Calculated properties

compound, space group, case, measured, functional, remark, cell volume per atom [Å³/atom]
C15 NbCr2, Fd-3m, at 3 GPa, NbCr2 (Fd-3m) at ambient pressure: volume 14.13 Å³/atom (diffraction), PET-OMAD-S (machine-learned potential), -, 13.3
hexagonal Al3Pt2, #194, -, -, PET-OMat-S (machine-learned potential), -, 17.4
orthorhombic Ag3AsS4, #31, +1% biaxial strain in the (100) plane, unstrained Ag3AsS4 (Pmn21): volume 22.33 Å³/atom (diffraction), PET-OMat-S (machine-learned potential), -, 23.4
In5BP6, C2/m, -, -, PBEsol, -, 19.2
rhombohedral Bi2GeSe4, #166, -1.6% biaxial strain in the (0001) plane, -, PBEsol, -, 24.3
rhombohedral CdCo2RhSc4, #166, -, -, HSE06, doubtful, 18.2
Pd3InSn2, P-6m2, at 4 GPa, -, r2SCAN, -, 19.8
monoclinic HfO6RuSr2, #12, at 10 GPa, -, SevenNet-0 (machine-learned potential), -, 12.5
rhombohedral AlMg2O8Sc3, #166, -, -, r2SCAN, -, 11.4
C13H16Ru, P-1, at 8 GPa, "C13H16Ru (P-1) at ambient pressure: volume 8.54 Å³/atom (100 K, diffraction)", PET-OMAD-S+D3(BJ) (machine-learned potential), -, 6.2
CdSn4Se5, I4/m, at 1.5 GPa, -, LAK, -, 28.2
tetragonal Sr4Zn, #139, -1.2% biaxial strain in the (100) plane, -, BEEF-vdW, -, 44.2
hexagonal Cl2CsHgNO3, #194, -, -, r2SCAN, -, 21.8
triclinic C10H4Cl5NO2S, #2, -1% uniaxial strain along [001], "unstrained C10H4Cl5NO2S (P-1): volume 15.86 Å³/atom (294 K, diffraction)", r2SCAN+D3(BJ), -, 15.0
hexagonal Ba2IrPtSb2, #187, -, -, LDA, -, 27.8
Sr3Mg2P4, C2/m, -, -, MACE-MPA-0 (machine-learned potential), -, 24.6